Computed values

| formula | symmetry | theory | volume [Å^3/atom] | expt. |
|---|---|---|---|---|
| AuCu4Ag | F-43m | PET-OMat-S (machine-learned potential) | 14 | - |
| LaGaOSe2 | Aem2 | SevenNet-0+D3(BJ) (machine-learned potential) | 21 | - |
| In3Sn2GeSb3 | R3 | PBEsol+D3(BJ) | 26 | - |
| cubic BaTiO3 | Pm-3m | DFT-PBEsol | 13 | volume = 13.14 Å³/atom (298 K, diffraction) |
| Rb2YScSe3S | Pm | hybrid DFT (HSE06) | 28 | - |
| Ta2NbRu6Pt3 | C2/m | TM | 15 | - |
| Y4TeSe3At4 | Cm | HSE06+D3(BJ) | 34 | - |
| TiIr2Ga | I4/mmm | DFT-PBEsol | 14 | - |